Computed values

* monoclinic Hf<sub>4</sub>Se<sub>5</sub>Te<sub>3</sub> (Pm, #6), 2D sheet, 1 layer: r²SCAN+D3(BJ) E<sub>vac</sub> − E<sub>CBM</sub> 4.91 eV
* TiGe2 (P6222), (11-20) surface, 10.6 Å film: GAM density of electronic states g(E) within roughly 0.2 eV on either side of the Fermi level 0.651 states/eV per atom
* tetragonal Ta<sub>4</sub>AlGe (I422, #97), Ta<sub>Ge</sub><sup>×</sup>, 24-atom cell, from the pure elements: r²SCAN E<sub>form</sub> 3.59 eV
* bixbyite In<sub>2</sub>O<sub>3</sub> (Ia-3, #206), Pt<sub>In</sub> (site 1 of 2), 1 in 16: HSE06 computed widest DOS gap near the Fermi level E<sub>F</sub> 2.026 eV, computed energy gap between occupied and unoccupied states 0.000 eV; vs measured: undoped In2O3 (Ia-3): optical gap 3.7 eV (roughly, the onset of strong absorption, above a weak onset, at an unstated temperature)